According to HSE06 hybrid DFT, tetragonal KMoPO5Cl (100) (P4/nmm) (thickness t = 12.9 Å) has a largest atomic spin magnetic moment of 0.495 μ_B. At the mTASK level, a nanosheet of CdCl2-type CoCl2 (R-3m) (thickness of 2 layers) shows a largest atomic spin magnetic moment of 2.745 μ_B. At the DFT (PBEsol) level, a nickel dopant on a cobalt site (Ni_Co) in tetragonal Y2RuCo (P4/mmm) (1 out of 8) (remark: doubtful: two programs disagree under PBEsol) shows a largest atomic spin magnetic moment of 0.471 μ_B. At the r2SCAN meta-GGA level, a (001) film of FeF2 (about 10 Å thick, with Cl for the outermost F) shows a largest atomic spin magnetic moment of 3.748 μ_B. At the r2SCAN meta-GGA level, a nitrogen dopant on an oxygen site (N_O) (site 1 of 2) in orthorhombic LuH2O2Cl (Pnma) (1 out of 16) (remark: doubtful: the result may have an error that comes from the set-up or the analysis) shows a largest atomic spin magnetic moment of 0.267 μ_B. At the HSE06 hybrid DFT level, Chevrel-phase NpMo6Se8 (R-3) shows a largest atomic spin magnetic moment of 3.329 μ_B. Measurements on InCrO3 (Pnma) find an ordered moment of 2.5 μB (for Cr, at 1.5 K, by neutron diffraction, on a polycrystal). At the LDA+U level, orthorhombic InCrO3 (Pnma) (remark: not the ground state) shows a largest atomic spin magnetic moment of 2.795 μ_B. According to r2SCAN+rVV10, a neutral nitrogen-site vacancy (V_N) (site 1 of 3) in orthorhombic Sr2CaWN4 (Pmn2_1) (32 atoms per supercell) (remark: doubtful: the result may have an error that comes from the set-up or the analysis) has a largest atomic spin magnetic moment of 0.036 μ_B.